Simulation summary

Formula & Symmetry & Theory & Volume [Å3/atom] & measured \\
\hline
ZrW2O8 & P-3m1 & SevenNet-l3i5+D3(BJ) (machine-learned potential) & 16.8 & ZrW2O8 (P213): volume = 17.44 Å³/atom (diffraction) \\
PbSnTe$_2$ (lead tin telluride) & Amm2 & rev-vdW-DF2 & 32.9 & - \\
Cs$_2$Hg$_3$Ge$_2$S$_8$ & P$\bar{1}$ & PET-OMAD-S (machine-learned potential) & 27.8 & - \\
Al$_4$GaP$_2$As$_3$ & Cm & r²SCAN & 21.8 & - \\
CoCu3Al5 & I-4m2 & EAM (force field) & 16.4 & - \\
Ti-Ga compound Ti$_2$Ga & Cmcm & r²SCAN & 16.1 & Ti2Ga (P63/mmc): volume = 16.15 Å³/atom (diffraction) \\
Sc-Ti-Ni compound ScTiNi$_6$ & P4/mmm & r²SCAN & 11.9 & - \\
Mg$_4$In$_2$AsPN$_8$ & Pm & MS-B86bl & 12.6 & - \\
Ba-Sr-Au compound Ba$_4$SrAu & P2$_1$/m & MACE-MPA-0 (machine-learned potential) & 52.9 & - \\
Fe-Pd-Cu compound FePd$_5$Cu$_6$ & Immm & MACE-MPA-0 (machine-learned potential) & 13.6 & - \\
MgSbSe$_2$I & C2/m & r²SCAN & 28.4 & - \\
Hg$_4$Zn$_3$Cd$_3$S$_6$Te$_4$ & Cm & r²SCAN & 27.3 & - \\
MgSnF$_6$ (magnesium tin fluoride) & P4/mmm & r²SCAN & 16.0 & - \\
Zn$_4$SiGe$_3$O$_{12}$ & R3 & r²SCAN & 9.2 & - \\
Pd2Te & I4/mmm & PET-MAD-S 1.6 (machine-learned potential) & 18.0 & - \\
K$_4$Cu$_2$AsSb & Amm2 & PBEsol+D3 & 27.8 & - \\